Simulation summary

GFN1-xTB (tight binding) gives HfSi2N4 [Pm] a volume of 12.6 Å³ per atom.
PET-OMAD-S (machine-learned potential) gives ordered In0.75Ga0.25Se [I-42m] (-1.5% uniaxial strain parallel to [001]) a volume of 25.4 Å³ per atom.
SevenNet-l3i5 (machine-learned potential) predicts that karrooite (MgTi2O5) has a volume of 11.7 Å³ per atom. In experiments on MgTi2O5 (Cmcm), the volume is 11.37 Å³/atom (diffraction).
CHGNet 0.3.0 (machine-learned potential) gives Ca2MnMoSb4 [P-4m2] (pressure: 6 GPa) a volume of 22.4 Å³ per atom.
SevenNet-l3i5 (machine-learned potential) predicts that PbCu2O2 [I41/amd] has a volume of 15.7 Å³ per atom. In experiments on PbCu2O2 (C2/c), the volume is 15.08 Å³/atom (diffraction).
PBEsol gives Hf4SiN3 [P63/mmc] a volume of 12.9 Å³ per atom.
LDA predicts that In3GaN4 [P63mc] (+1% biaxial strain in the (10-10) plane) has a volume of 14.2 Å³ per atom.
PBE predicts that Ca2AuGe [Amm2] has a volume of 25.7 Å³ per atom.
PBEsol predicts that TaNbO5 [P2/m] has a volume of 17.0 Å³ per atom.
PBEsol gives PbGe5 [C2/m] (+3% uniaxial strain parallel to [100]) a volume of 26.0 Å³ per atom.
SevenNet-0 (machine-learned potential) gives Ag2YAuCl6 [Fm-3m] a volume of 29.2 Å³ per atom.
PBE+D3(BJ) gives W2NbVS8 [Pmm2] a volume of 17.5 Å³ per atom.
EAM (force field) predicts that AlAg [Pm-3m] has a volume of 17.9 Å³ per atom. As measured, AlAg (R-3m) has a volume of 17.18 Å³/atom (diffraction).
rSCAN gives Al4P3As [Amm2] (+1.2% uniaxial strain along [010]) a volume of 21.2 Å³ per atom.
PBEsol predicts that Bi2RuFeO6 [R3] (+1.2% uniaxial strain along [0001]) has a volume of 12.2 Å³ per atom.
PBEsol gives Ba2MnCoO6 [P4/mmm] a volume of 11.7 Å³ per atom.
PET-OMAD-S (machine-learned potential) gives Hf3SnO8 [Pmmm] a volume of 10.7 Å³ per atom.
EAM (force field) gives Co2NiAg [R3m] a volume of 12.9 Å³ per atom.
PET-OMat-S+D3(BJ) (machine-learned potential) predicts that ordered CdSe0.2Te0.8 [I-4] has a volume of 33.4 Å³ per atom.
r2SCAN predicts that TiCrP [P-62m] has a volume of 12.7 Å³ per atom. In the lab, it shows a volume of 12.96 Å³/atom (diffraction).
PBE gives BiMnO3 [R3m] a volume of 13.0 Å³ per atom.
rev-vdW-DF2 predicts that ZrPtSe4 [P21/m] has a volume of 23.6 Å³ per atom.
PBE+D3(BJ) gives TaWSe4 [Pmmn] (+1% uniaxial strain parallel to [001]) a volume of 20.7 Å³ per atom.
MACE-MPA-0 (machine-learned potential) predicts that In3Li5O4 [C2/m] (remark: doubtful: it relaxed to a cell whose proportions differ from the given one's by over 8%) has a volume of 13.5 Å³ per atom.
MACE-MPA-0 (machine-learned potential) gives InAlPSb [Pmm2] a volume of 27.6 Å³ per atom.
PBE gives AlNbO4 [P21] a volume of 11.8 Å³ per atom.
PBEsol gives PbZnS2 [R-3m] a volume of 20.4 Å³ per atom.
TPSS predicts that Li2SnN2 [P-3m1] (+0.5% uniaxial strain along [0001]) has a volume of 10.2 Å³ per atom.
SevenNet-l3i5+D3(BJ) (machine-learned potential) predicts that Cs2TlBiBr6 [Fm-3m] ((001) in-plane biaxial strain of -0.75%) has a volume of 41.5 Å³ per atom.
SevenNet-l3i5 (machine-learned potential) gives rocksalt InAs [Fm-3m] ((111) in-plane biaxial strain of -0.8%) a volume of 23.7 Å³ per atom. Measurements on unstrained InAs (F-43m) find a volume of 27.79 Å³/atom (diffraction).
PET-OMAD-S (machine-learned potential) predicts that ZrTa5C6 [P2/m] has a volume of 11.2 Å³ per atom.
MACE-MPA-0 (machine-learned potential) gives Zn3S2Se [Imm2] ((010) in-plane biaxial strain of -1%) a volume of 21.1 Å³ per atom.